Computed values

| crystal | space group | system | theory | remark | result | lab value |
|---|---|---|---|---|---|---|
| CsNaCd$_{2}$Sb$_{2}$ (cesium sodium cadmium antimonide) | P$\bar{3}$m1 | +3% uniaxial strain parallel to [1$\bar{1}$00] | r2SCAN | - | average DOS within approximately ±0.2 eV of the Fermi level 0.082 states/eV per atom; energy relative to the unstrained structure 3.941 meV/atom; uniaxial stress (tension positive) 1.300 GPa | - |
| LaCoO3 | Imma | - | PBEsol | - | average DOS within approximately ±0.2 eV of the Fermi level 0.732 states/eV per atom; spin polarisation of the electronic states near the Fermi level -58.29 %; Hill shear modulus 62.38 GPa; Young's modulus (Voigt–Reuss–Hill average) 165.4 GPa; maximum spin magnetic moment on a single atom 0.937 Bohr magnetons; isotropic Poisson ratio (VRH) 0.326 | LaCoO3 (R-3c): Young's modulus 83 GPa (ceramic), Poisson's ratio 0.32 (powder, impulse excitation) |
| Sr2LaSnO | P4/mmm | - | PBEsol | - | density ρ 5.797 g/cm^3; average nearest-neighbor distance 2.728 angstrom; lattice parameter a 5.064 angstrom; unit-cell edge length c 5.014 angstrom; average nearest-neighbor distance at the 2-coordinate Sr site 2.532 angstrom | - |
| V-Mn-Fe-Mg compound VMnFeMg | P4/nmm | - | LDA | doubtful | total magnetic moment per atom 0.72 μ_B/atom | - |
| Cd$_{2}$SnGeP$_{3}$As | Pc | - | MACE-MPA-0 (machine-learned potential) | - | v$_{t}$ (polycrystal) 1.964 km/s; θ$_{D}$^el 222.4 K | - |
| Cd$_{2}$MnPN$_{4}$ | Fmm2 | - | r2SCAN | - | bulk elastic modulus 159 GPa | - |
| Sr$_{2}$ZrO$_{2}$Te$_{2}$ | I4/mmm | - | PBEsol | doubtful | static dielectric constant κ 34.9 | - |
| U2RuGa8 | P4/mmm | +0.8% uniaxial strain along [001] | HSE06 | not the ground state; doubtful | total magnetic moment per atom 0.49 μ_B/atom | - |
| Mg-Y compound MgY$_{2}$ | I4/mmm | cell parameters taken from MgLa$_{2}$ | PBEsol | - | average DOS within approximately ±0.2 eV of the Fermi level 1.643 states/eV per atom; average v$_{F}$ 1.831 10⁵ m/s; Hill shear modulus 20.13 GPa; Young's modulus (Voigt–Reuss–Hill average) 48.94 GPa; elastic tensor component C$_{11}$ 42.97 GPa; elastic tensor component C$_{12}$ 21.00 GPa | - |
| YPt$_{2}$B$_{2}$ (yttrium platinum boride) | Fddd | - | HSE06 | - | calculated E$_{g}$ 0.00 eV | - |
| Si2Ge | P63/mmc | - | r2SCAN | - | calculated E$_{g}$ 0.00 eV | - |
| Ni-Pt compound Ni$_{3}$Pt | P6$_{3}$/mmc | - | LDA | - | atomic volume 11.3 Å³/atom | - |
| Li$_{2}$HgSnS$_{2}$Te$_{2}$ | Fmm2 | - | PBEsol | doubtful: it relaxed to a cell whose proportions differ from the given one's by over 8% | hole conductivity effective mass (directional harmonic mean) 0.661 m_0; median ħω of optical transitions 3.679 eV | - |
| WMoS4 | P-6m2 | P-6m2 order with 50% unlike pairs | r²SCAN+D3(BJ) | - | atomic volume 17.9 Å³/atom | - |
| U-Au compound UAu$_{2}$ | Cmmm | +3% biaxial strain parallel to (001) | SevenNet-l3i5 (machine-learned potential) | - | atomic volume 21.1 Å³/atom | unstrained UAu2 (P-3m1): volume 20.30 Å³/atom (diffraction) |
| Ba-Ir-Cu-Cd compound Ba$_{2}$IrCuCd$_{4}$ | Amm2 | - | PBEsol | - | atomic volume 24.8 Å³/atom | - |
| SnTiSe$_{4}$ (tin titanium selenide) | P$\bar{4}$2c | - | LDA | - | formation energy per atom -0.49 eV/atom | - |
| Sr2ZnGeN | P21/m | - | HSE06 | - | bulk elastic modulus 49 GPa | - |
| Mn-Fe-Al compound MnFe$_{3}$Al$_{2}$ | Cmmm | - | PET-OMat-S (machine-learned potential) | - | atomic volume 11.5 Å³/atom | - |
| Mn-Fe-Pt-Co compound MnFePtCo | Imm2 | - | MACE-MPA-0 (machine-learned potential) | - | formation energy per atom -0.12 eV/atom | - |
| TaTiSi | P4/nmm | - | HISS | - | average DOS within approximately ±0.2 eV of the Fermi level 0.386 states/eV per atom | - |
| TiNi4Ge5 | P4/mmm | - | PET-OMat-S (machine-learned potential) | - | atomic volume 13.7 Å³/atom | - |
| ZnIrF$_{6}$ (zinc iridium fluoride) | P$\bar{3}$1c | - | SevenNet-0 (machine-learned potential) | - | Hill shear modulus 15.80 GPa; Young's modulus (Voigt–Reuss–Hill average) 40.23 GPa; elastic tensor component C$_{11}$ 46.12 GPa; elastic tensor component C$_{12}$ 12.88 GPa; elastic tensor component C$_{13}$ 23.24 GPa; elastic tensor component C$_{33}$ 63.64 GPa | - |
| PdNi$_{2}$B (palladium nickel boride) | Cmcm | +1% biaxial strain in (001), no Poisson relaxation | MACE-MPA-0 (machine-learned potential) | - | energy relative to the unstrained structure 2.957 meV/atom; direction-averaged in-plane stress σ$_{ip}$ (positive for tension) 4.346 GPa | - |